First-principles data

Q: What does r²SCANh give for hexagonal CsCuSe (P6₃/mmc)?
A: The calculated smallest direct gap is 1.340 eV.

Q: What does r2SCAN give for hexagonal SrPdO₃ (P6₃/mmc)?
A: The calculated smallest direct gap is 2.009 eV.

Task: estimate the r²SCANh result for trigonal Pb₃SeTe₂ (P-3m1).
Answer: calculated smallest direct gap 1.173 eV

Task: estimate the HSE06 result for InSiO3 (P-31m) (-3% uniaxial strain along [1-100], other dimensions held).
Answer: calculated smallest direct gap 3.848 eV, hole mass (harmonic mean over directions) 0.943 m_e, energy relative to the unstrained cell 10.68 meV/atom and uniaxial stress, positive in tension -8.295 GPa

Task: estimate the GW (G0W0@PBE) result for C10H10Cl2ZnN6O2 (P-1).
Answer: calculated smallest direct gap 5.216 eV

Q: What does PBEsol give for cubic RbTlCu₂H₄ (F-43m)?
A: The calculated smallest direct gap is 1.435 eV.

Experiment gives AgAlS2 (I-42d) a band gap of 3.13 eV (single crystal, room-temperature gap).
Q: What does HSE06 give for chalcopyrite AgAlS2 (I-42d)?
A: The calculated smallest direct gap is 3.182 eV and the energy relative to the Ama2 structure is -113.4 meV/atom.

Q: What does HSE06 give for Na2GaH5 (P4/mmm) (on the lattice of Na2AlH5)?
A: The calculated smallest direct gap is 1.748 eV and the hole mass (harmonic mean over directions) is 0.727 m_e.

Q: What does GW (G0W0@HSE06) give for vacancy-ordered double perovskite Rb₂PtCl₆ (+1% biaxial strain in the (001) plane)?
A: The calculated smallest direct gap is 4.819 eV.

Q: What does optB88-vdW give for monoclinic SbIn₃S₄Te₂ (Cm)?
A: The calculated smallest direct gap is 1.527 eV.

Task: estimate the HSE06+D3 result for rhombohedral Bi₄Se₃Te₃ (R3m) (+1.6% uniaxial strain along [11-20]).
Answer: calculated smallest direct gap 0.600 eV, energy relative to the unstrained cell 1.524 meV/atom and uniaxial stress, positive in tension 0.965 GPa

Task: estimate the PBEsol+U result for trigonal HgZn₇S₆Se₂ (P3m1).
Answer: calculated smallest direct gap 0.945 eV

Task: estimate the WC result for monoclinic BaAgN (C2/c).
Answer: calculated smallest direct gap 0.396 eV

Q: What does LDA (VWN) give for rhombohedral Cs₃Li₃As₂ (R-3m)?
A: The calculated smallest direct gap is 1.272 eV.

Task: estimate the r²SCAN+rVV10 result for monoclinic C₂N₄O₄S₃ (C2/c) (-2% biaxial strain in the (001) plane).
Answer: calculated smallest direct gap 1.826 eV

Task: estimate the HSE06+D3(BJ) result for C10H16N4O4 (P21/c) (at 2 GPa).
Answer: calculated smallest direct gap 4.860 eV